First-principles data

[r²SCAN + SOC] InAs, conduction electrons (remark: The undoped crystal's own electrons and holes change the coefficient by 10 μV/K or more up to 10¹⁸ per cm³ at 600 K and up to 10¹⁸ at 900 K, and the second set's often at heavier doping and lower temperature too. Those values hang on the gap, and on giving electrons and holes the same relaxation time. r2SCAN usually makes a gap too narrow. HSE06 gives these bands a gap of 0.32 eV): highest power factor over relaxation time (300 K) = 0.41 ×10¹⁰ W/(m K² s), highest power factor over relaxation time (600 K) = 1.5 ×10¹⁰ W/(m K² s), highest power factor over relaxation time (900 K) = 3.1 ×10¹⁰ W/(m K² s)
[r²SCAN] ordered In0.25Al0.75As (space group P-43m, No. 215): mean phonon frequency (In) = 129 cm-1, mean phonon frequency (Al) = 295 cm-1, mean phonon frequency (As) = 176 cm-1
[r²SCAN] AlPO4 (space group P6_222, No. 180) (remark: has imaginary modes): electronic permittivity = 2.20, refractive index = 1.48, birefringence = 0.006, reflectance below the gap = 0.038, electronic polarisability = 5.81 Å³ per formula unit, highest polar longitudinal frequency = 1272 cm-1; vs experimental value: AlPO4 (P3221): electronic permittivity 2.35 (along c, optical value quoted from Weber's handbook); AlPO4 (berlinite, P3121): refractive index 1.524 (mean of ordinary and extraordinary indices, wavelength not clearly stated)
[r²SCAN+rVV10] ordered Cd0.5Zn0.5Se (space group P-4m2, No. 115) (remark: without LO-TO splitting): top optical phonon = 203 cm-1
[HSE06 + SOC] CaCu2O2 (space group I4_1/amd, No. 141), positive charge carriers (holes): Seebeck coefficient at 900 K (doping 1e+18 per cm³) = 837 μV/K, Seebeck coefficient at 900 K (doping 1e+19 per cm³) = 638 μV/K, Seebeck coefficient at 900 K (doping 1e+20 per cm³) = 440 μV/K, Seebeck coefficient at 900 K (doping 1e+21 per cm³) = 245 μV/K
[r²SCAN+U and HSE06] Nd3FeO6 (space group Cmc2_1, No. 36): highest polar longitudinal frequency = 657 cm-1
[r²SCAN + SOC] Pb(OH)I (space group Pnma), holes: Seebeck coefficient at 900 K (doping 1e+18 per cm³) = 788 μV/K, Seebeck coefficient at 900 K (doping 1e+19 per cm³) = 590 μV/K, Seebeck coefficient at 900 K (doping 1e+20 per cm³) = 393 μV/K, Seebeck coefficient at 900 K (doping 1e+21 per cm³) = 208 μV/K
[r²SCAN] tetragonal ZrOS (space group P4/nmm), at 600 K: frequency below which heat is carried in 100 nm grains (50%) = 165 cm-1, frequency below which heat is carried in 100 nm grains (90%) = 471 cm-1
[r²SCAN] CsVO2(SeO3) (space group P2_1, No. 4) (remark: signs depend on the cell's orientation): ions' part of the Pockels coefficient (r22) = 3.16 pm/V, ions' part of the Pockels coefficient (r43) = 2.82 pm/V, ions' part of the Pockels coefficient (r12) = 1.88 pm/V, ions' part of the Pockels coefficient (r32) = 2.09 pm/V, ions' part of the Pockels coefficient (r61) = 1.25 pm/V, ions' part of the Pockels coefficient (r41) = -1.10 pm/V
[r²SCAN] Y6SeO12 (space group R-3, No. 148), absolute temperature 600 K: frequency below which heat is carried in 100 nm grains (50%) = 76 cm-1, frequency below which heat is carried in 100 nm grains (90%) = 223 cm-1
[r²SCAN] K4SnSb2F14 (space group P-1, No. 2): highest polar longitudinal frequency = 582 cm-1
[r²SCAN] WCoP2 (space group P6_3/mmc, No. 194): percent change of axes for 1 percent of volume (a) = 0.36, percent change of axes for 1 percent of volume (c) = 0.28